Simulation summary

PBE+D3(BJ) predicts that B4N3P [Pmm2, no. 25] has a formation energy of -0.49 eV per atom.
RPBE gives hexagonal La2O2S (biaxially strained by +1.5% in the (0001) plane) an energy relative to the unstrained cell of 4.179 meV/atom and a mean in-plane stress, positive in tension of 2.134 GPa.
SCAN gives the silver fluoride AgF [Pm-3m, no. 221] (+2% biaxial strain in (001), no Poisson relaxation) (remark: doubtful) a density of states within about 0.2 eV of the Fermi level of 0.053 states/eV per atom.
DFT (PBEsol) gives HfTiNb2N4 [P2/m] (+2% uniaxial strain along [010]) a longest distance from Nb to its first shell of neighbours of 2.237 Å and a mean transverse strain of -0.569 %.
When unstrained TiO2 (P42/mnm) is measured, the volume is 10.40 Å³/atom (diffraction). MACE-MPA-0 (machine-learned potential) predicts that TiO2(B) [C2/m] (+1.5% biaxial strain in the (100) plane) has a volume of 12.5 Å³ per atom.
HSE06@PBE predicts that cubic CaHfO3 has a computed smallest direct gap of 5.761 eV.
DFT (PBEsol) predicts that PdNiGe2 [Pmn21] (+2.4% uniaxial strain along [010], other dimensions held) has a mean distance to the nearest neighbour of 2.420 Å, a shortest distance from Ge to its first shell of neighbours of 2.416 Å and a longest distance from Ge to its first shell of neighbours of 2.933 Å.
Experiment gives unstrained AlN (P63mc) an electronic permittivity of 4.6. DFT (PBE) predicts that the aluminum nitride AlN (uniaxial strain ∥ [11-20]: +2.4%, transverse dimensions constant) has a mean electronic relative permittivity of 4.572.
Experimentally, InP (F-43m) has a hole mass of 0.6 m_e (298 K, density-of-states). DFT (PBEsol) predicts that the indium phosphide InP has a hole mass (harmonic mean over directions) of 0.111 m_e.
DFT (PBE) predicts that Ti2N2O [Cmc21, no. 36] (remark: without LO-TO splitting) has a highest zone-center phonon frequency of 848 cm⁻¹.
DFT (PBE) predicts that Pt2Ni2GeSi3 [Pm, no. 6] has a density of states within about 0.2 eV of the Fermi level of 0.315 states/eV per atom.
rev-vdW-DF2 gives W2Mo2SeTe7 [Pm, no. 6] a volume of 25.4 Å³ per atom.